Simulation summary

Crystal  Space group  System  Functional  Remark  Result  experimental value
TiMo4Cu  F-43m  -  GGA-PBEsol  without LO-TO splitting  highest Γ-point phonon frequency 343 1/cm  -
CuBeSe2  I-42d  +0.5% uniaxial strain along [110]  r²SCAN  -  average Poisson strain -0.174 %  -
powellite (CaMoO4)  -  -  HSE  -  calculated min. direct gap 4.864 eV  band gap = 4.76 eV (single crystal, optical absorption edge)
CaCuO2  P2_1/m  at 6 GPa  HSE  -  calculated band-gap energy 0.0 eV  CaCuO2 (P4/mmm) at ambient pressure: band gap = 1.5 eV
NbWB2  Amm2  -  MACE-MPA-0 (machine-learned potential)  -  E_form -0.6 eV/atom  -
Yb4Bi2O  I4/mmm  -  GGA-PBEsol  -  isotropic aggregate VS 1.830 km s⁻¹; Debye temperature from elastic wave velocities 208.7 K  -
Zn7HgSe7Te  P3m1  +2% uniaxial strain along [0001]  HSE  -  lattice parameter a 4.082 Å; c-axis length 27.56 Å; calculated density 5.590 g/cm3; average nearest-neighbor distance 2.510 Å; min. Zn–1NN distance 2.482 Å; distance from zinc to the furthest atom in its first coordination sphere 2.681 Å  -
NbCoCu4  F-43m  -  MACE-MPA-0 (machine-learned potential)  -  aggregate compressional wave velocity VP 5.512 km s⁻¹; isotropic aggregate VS 2.813 km s⁻¹; Debye temperature from elastic wave velocities 402.7 K  -